SbReVO6 (P2_1, #4) by DFT (r2SCAN) -> magnetic moment 0.3 Bohr magnetons per atom
PtSSe (P21/m) by DFT (LDA) -> G_H 45.67 GPa, VRH-averaged elastic modulus E 113.9 GPa, ν (Hill average) 0.247
Mo3Co (P4/mmm, #123) by DFT-PBE -> electronic density of states near the Fermi level (within about 0.2 eV) 1.117 states/eV per atom, average Fermi velocity 3.492 10⁵ m/s, spin polarization ratio near the Fermi energy -9.98 %, largest local magnetic moment (spin contribution) 1.512 μ_B
Ba2TiSnO6 (P4/mmm, #123), +3% uniaxial strain along [110] by DFT-PBEsol -> average volume per atom 14 Å³ per atom
Co4GeSi3 (R3, #146), +2% uniaxial strain along [1-100], other dimensions held by MACE-MPA-0 (machine-learned potential) -> energy relative to the unstrained structure 5.111 meV atom⁻¹, uniaxial normal stress (compression negative) 7.099 GPa
Ta4Nb2N3 (Cm, #8) by DFT-PBEsol -> average volume per atom 13 Å³ per atom
Bi2Te3 (bismuth(III) telluride) (R-3m, #166), -2.25% biaxial strain in the (0001) plane, other dimensions held by PBE+D3(BJ) (remark: doubtful: the gap is so narrow that the bands may be inverted) -> effective mass of electrons 0.08 m_0 [measured: unstrained Bi2Te3 (tetradymite, R-3m): electron mass 0.58 m_e (density-of-states)]
YSc3InN5 (Cm) by DFT-PBEsol -> calculated E_g^dir 1.230 eV
Cd3SeTe2 (P3m1, #156) by PBE+D3(BJ) -> average volume per atom 33 Å³ per atom
Fe2CoNiB4 (Pm, #6) by WC -> electronic density of states near the Fermi level (within about 0.2 eV) 0.493 states/eV per atom, spin polarization ratio near the Fermi energy -54.50 %, largest local magnetic moment (spin contribution) 0.677 μ_B
vacancy-ordered double perovskite K2PtBr6 (Fm-3m) by DFT (LDA) (remark: without LO-TO splitting) -> highest Γ-point phonon frequency 248 cm^-1 [measured: highest zone-centre phonon 251 cm⁻¹ (cubic, powder, infrared and INS)]
Ni4TiGeO8 (F-43m, #216), +0.75% biaxial strain in the (111) plane by DFT-PBE -> magnetic moment 0.6 Bohr magnetons per atom
cubic PZO by PBE+U -> B_0 156 GPa [measured: PbZrO3 (Pbam): bulk modulus 102 GPa]
In5As2Sb3 (I-4m2, #119) by LAK -> average volume per atom 34 Å³ per atom
Al2PAs (P-4m2, #115), on the lattice of Ga2PAs by HSE06@PBE -> calculated E_g^dir 2.124 eV
RbPb2PBr2 (P-6m2, #187) by RPBE -> enthalpy of formation -0.9 eV per atom
TaAs (tantalum arsenide) (P-62m, #189) by PET-MAD-S 1.6 (machine-learned potential) -> average volume per atom 20 Å³ per atom
Sr2ZnMoO6 (I4/m) by DFT-PBE -> average volume per atom 13 Å³ per atom [measured: volume 12.46 Å³/atom (diffraction)]
WMoSe4, 2D slab by DFT-PBE -> IP 5.2 eV
BAlSb2 (P-4m2, #115), +2.4% uniaxial strain along [110] by MACE-MPA-0 (machine-learned potential) -> average volume per atom 24 Å³ per atom
Na3As (sodium arsenide) (P6_3/mmc, #194) by DFT-PBEsol (remark: doubtful: the gap is so narrow that the bands may be crossed or inverted) -> calculated band gap E_g 0.1 eV
delta-hafnium dihydride by DFT (r2SCAN) -> electronic density of states near the Fermi level (within about 0.2 eV) 0.411 states/eV per atom, average Fermi velocity 2.817 10⁵ m/s
D022 vanadium trialuminide by DFT-PBE -> average volume per atom 15 Å³ per atom
InGaSb2 (P3m1) by B3PW91 -> calculated band gap E_g 0.0 eV [measured: Ga0.5In0.5Sb (alloy, F-43m): band gap 0.43 eV]